Within MACE-MPA-0 (machine-learned potential), Nb3Au4 (space group I4/mmm) (remark: without LO-TO splitting) is found to have a highest Γ-point phonon frequency of 161 cm⁻¹.

orthorhombic Si<sub>2</sub>GeSn (space group Pmm2, No. 25) (+4.5% biaxial strain parallel to (001), zero out-of-plane strain) was studied in DFT-r2SCAN (remark: without LO-TO splitting), where its highest Γ-point phonon frequency equals 393 cm⁻¹.

Within DFT-PBEsol, tetragonal SrCaTi<sub>2</sub>N<sub>4</sub> (space group P4mm, No. 99) (remark: without LO-TO splitting) is found to have a highest Γ-point phonon frequency of 824 cm⁻¹.

trigonal BaZnBiH (space group P3m1, No. 156) was studied in optPBE-vdW (remark: without LO-TO splitting), where its highest Γ-point phonon frequency equals 1132 cm⁻¹.

triclinic Zr<sub>4</sub>ZnCdN (space group P-1, No. 2) was studied in MACE-MPA-0 (machine-learned potential) (remark: without LO-TO splitting), where its highest Γ-point phonon frequency equals 475 cm⁻¹.

When InN (F-43m) is measured, the highest zone-centre phonon is 457 cm⁻¹ (film, Raman scattering). Within PET-OMat-S (machine-learned potential), InN (+2.25% equibiaxial strain in (0001)) (remark: without LO-TO splitting) is found to have a highest Γ-point phonon frequency of 520 cm⁻¹.

half-Heusler TiNiPb (space group F-43m, No. 216) was studied in PET-OMat-S+D3(BJ) (machine-learned potential) (remark: without LO-TO splitting), where its highest Γ-point phonon frequency equals 239 cm⁻¹.

tetragonal CoRu<sub>2</sub>Ni (space group P4/mmm, No. 123) was studied in PET-OMat-S (machine-learned potential) (remark: without LO-TO splitting), where its highest Γ-point phonon frequency equals 233 cm⁻¹.

L12 TiAl<sub>3</sub> (space group Pm-3m, No. 221) (-3% [110] uniaxial strain, lateral dimensions fixed) was studied in DFT-r2SCAN (remark: without LO-TO splitting), where its highest Γ-point phonon frequency equals 392 cm⁻¹.

Fe5S6 (space group P-31c) was studied in PET-OMat-S (machine-learned potential) (remark: without LO-TO splitting), where its highest Γ-point phonon frequency equals 363 cm⁻¹.

Within SevenNet-l3i5+D3(BJ) (machine-learned potential), triclinic C<sub>7</sub>H<sub>9</sub>NO<sub>6</sub>S (space group P-1, No. 2) (remark: without LO-TO splitting) is found to have a highest Γ-point phonon frequency of 3186 cm⁻¹.

hexagonal TiNi<sub>6</sub>Zn (space group P-6m2, No. 187) was studied in SevenNet-l3i5 (machine-learned potential) (remark: without LO-TO splitting), where its highest Γ-point phonon frequency equals 282 cm⁻¹.

RbScTe2 (space group R-3m) was studied in DFT-r2SCAN (remark: without LO-TO splitting), where its highest Γ-point phonon frequency equals 234 cm⁻¹.

hexagonal TiAgGa (space group P6<sub>3</sub>/mmc, No. 194) was studied in MACE-MPA-0 (machine-learned potential) (remark: without LO-TO splitting), where its highest Γ-point phonon frequency equals 223 cm⁻¹.

Within EAM (force field), tetragonal Fe<sub>7</sub>Pt (space group P4/mmm, No. 123) (remark: without LO-TO splitting) is found to have a highest Γ-point phonon frequency of 325 cm⁻¹.

Within PET-OMAD-S (machine-learned potential), Pb4CdTe5 (space group I4/mmm) (remark: without LO-TO splitting) is found to have a highest Γ-point phonon frequency of 119 cm⁻¹.

tetragonal LaMnTiPb<sub>2</sub> (space group I-4m2, No. 119) was studied in DFT-r2SCAN (remark: not the ground state; doubtful; without LO-TO splitting), where its highest Γ-point phonon frequency equals 217 cm⁻¹.

GaAl4BP6 (space group P3m1) was studied in GFN1-xTB (tight binding) (remark: without LO-TO splitting), where its highest Γ-point phonon frequency equals 638 cm⁻¹.

Within DFT-PBEsol, cubic TiRhAgSn (space group F-43m, No. 216) (remark: without LO-TO splitting) is found to have a highest Γ-point phonon frequency of 188 cm⁻¹.

Within PET-OMat-S+D3(BJ) (machine-learned potential), monoclinic PbMg<sub>2</sub>Zn<sub>2</sub>SeTe<sub>4</sub> (space group Cm, No. 8) (remark: without LO-TO splitting) is found to have a highest Γ-point phonon frequency of 303 cm⁻¹.

orthorhombic Cd<sub>3</sub>Pb<sub>2</sub>Se<sub>5</sub> (space group Imm2, No. 44) was studied in PET-OMAD-S (machine-learned potential) (remark: without LO-TO splitting), where its highest Γ-point phonon frequency equals 190 cm⁻¹.

Ni2RhAl5 (space group Imm2) was studied in SevenNet-l3i5 (machine-learned potential) (remark: without LO-TO splitting), where its highest Γ-point phonon frequency equals 416 cm⁻¹.

Within MEAM (force field), orthorhombic Mn<sub>5</sub>Co (space group Pmmm, No. 47) (remark: without LO-TO splitting) is found to have a highest Γ-point phonon frequency of 248 cm⁻¹.

orthorhombic Al<sub>3</sub>BAs<sub>3</sub>Sb (space group Amm2, No. 38) was studied in MACE-MPA-0 (machine-learned potential) (remark: without LO-TO splitting), where its highest Γ-point phonon frequency equals 411 cm⁻¹.